Computed values

At the DFT-PBEsol level, BaCaSe2O6 (space group R-3) shows a formation energy per atom of -1.92 eV atom⁻¹.

At the DFT-PBEsol level, IrRu<sub>7</sub> (space group Cmm2) shows a lowest zone-center optical phonon frequency (negative if imaginary) of 135.1 cm^-1, an EPC constant λ of 0.414 and a mean free path l<sub>e</sub> of conduction electrons at 300 K of 8.237 nm.

At the DFT-PBEsol level, cubic Ti<sub>2</sub>MgO<sub>4</sub> (ε_[001] = +1%, uniaxial) shows a mean density of states in a window of roughly ±0.4 eV centred on E<sub>F</sub> of 0.575 states/eV per atom, an E(ε) − E(0) of 0.422 meV per atom and a uniaxial stress (tension positive) of 1.275 GPa.

According to DFT-HSE06, pyrite platinum diphosphide has a volume per atom of 15.4 Å^3/atom. Measurements on PtP2 (Pa-3) find a volume of 15.40 Å³/atom (diffraction).

At the DFT-r2SCAN level, Sc<sub>2</sub>SbTe (space group R3m) shows a volume per atom of 25.8 Å^3/atom.

According to rev-vdW-DF2, Cd5S3Te2 (space group I-4m2) (-2.25% uniaxial strain along [001]) has a volume per atom of 29.8 Å^3/atom.

At the DFT-r2SCAN level, dhcp palladium (space group P6<sub>3</sub>/mmc) shows a mean density of states in a window of roughly ±0.2 eV centred on E<sub>F</sub> of 2.093 states/eV per atom and a mean carrier speed at the Fermi energy of 2.395 10⁵ m/s.

At the DFT-HSE06 level, Zn<sub>2</sub>PtBa (space group R-3m) shows a calculated band gap of 0.00 eV.